| crystal | symmetry | case | functional | remark | calculated bandgap [eV] | experiment |
|---|---|---|---|---|---|---|
| Al2O3 | P6_3/mmc, #194 | under an applied pressure of 4 GPa | r2SCAN | - | 5.41 | Al2O3 (phase not stated) at ambient pressure: band gap = 8.7 eV (approximate value) |
| Fe2NNiZn | P4/mmm, #123 | - | HSE06 | - | 0.00 | - |
| Ag2AlPd2 | I4/mmm, #139 | applied [100]–[001] shear of +3% | PBEsol | - | 0.00 | - |
| AgCaITe | R-3m, #166 | - | DSH | - | 3.60 | - |
| CaO3Zr | R3c, #161 | - | HSE06 | - | 6.13 | - |
| GaO3Si | P-31m, #162 | - | HSE06 | - | 5.45 | - |
| NiAs-type MgTe | - | (0001) biaxial strain, ε = +0.5% | evGW0@r²SCAN | - | 1.93 | unstrained MgTe (zincblende, F-43m): band gap = 3.4 eV (direct, low temperature) |
| In6O12Sr4Te | I-43m, #217 | - | HSE06 | - | 2.10 | - |
| S3TeZr2 | P3m1, #156 | (0001) biaxial strain, ε = +0.5% | HSE06 | - | 0.00 | - |
| GePdSi | I4mm, #107 | - | r2SCAN | - | 0.00 | - |
| AlInLa6Zn4 | I4/mmm, #139 | - | HSE06 | - | 0.00 | - |
| Mo4NbTa | Cmm2, #35 | - | HSE12 | - | 0.00 | - |
| ScSnTe | P4/nmm | -1% biaxial strain in the (001) plane | PBEsol | - | 0.00 | - |
| ZrTi2Ni3Si3 | P3m1 | +1.5% biaxial strain in the (0001) plane | HSE06 | - | 0.86 | - |
| rhombohedral Ba2BiO6Ta | - | - | HSE06 | - | 3.61 | Ba2BiO6Ta (R-3): band gap = 3.2 eV (film, 40 nm, optical absorption) |
| BiInNa2Te4 | P2/m, #10 | - | HSE06 | - | 0.60 | - |
| Al4As5Ga | Imm2, #44 | - | HSE06 | - | 2.10 | - |
| H6IrNaSr | P3m1, #156 | - | DSH+SOC | - | 5.16 | - |
| LaO2Rb | R3m, #160 | - | r2SCAN | - | 4.11 | - |
| GeSi3Sn2 | I-4m2, #119 | - | PBEsol+SOC | doubtful: the gap is so narrow that the bands may be crossed or inverted | 0.09 | - |
| S2V | R-3m, #166 | +1.6% biaxial (0001) strain at constant perpendicular cell length | LDA (VWN) | - | 0.00 | - |
| Ge3Y | Pm-3m, #221 | - | LDA | - | 0.00 | - |
| R-Nb2O5 | C2/m | -3% uniaxial strain along [001] | rVV10 | - | 1.85 | Nb2O5 (phase not stated): band gap = 3.4 eV (n-type) |
| Cu2KRbTe4Zr | P2, #3 | - | DD-RSH-CAM | - | 2.34 | - |
| Nb2O8Pb3 | R-3m, #166 | at the lattice parameters of Ba3Nb2O8 | vdW-DF2 | - | 3.00 | unstrained Nb2O8Pb3 (phase not stated): band gap = 2.72 eV |
| Ba3Mn2O5 | Immm, #71 | - | HISS | not the ground state | 0.00 | - |
| Hg3MgS4 | P-43m, #215 | - | GW (G0W0 from r²SCAN) | - | 1.28 | - |
| B2GeSnV4 | P-6m2, #187 | - | HSE06 | - | 0.00 | - |
| B2 CuPd | - | under an applied pressure of 8 GPa | PBEsol | - | 0.00 | CuPd (Pm-3m) at ambient pressure: band gap = 0 eV (metallic, no gap) |
| CuV | Pmma, #51 | at the lattice parameters of VPt | PBEsol | - | 0.00 | - |
| BeSe2Zn | P3m1, #156 | ε_[0001] = -4.5%, uniaxial | WC | - | 2.36 | - |
| Cl4Fr2INbSe | I4mm, #107 | - | HSE06 | - | 2.12 | - |